formula; space group; system; theory; calculated direct band gap [eV]; experimental value
GaPO4; I-4; (100) face, d_slab = 9.9 Å; WC; 3.270; bulk GaPO4 (P3121): band gap = 7.1 eV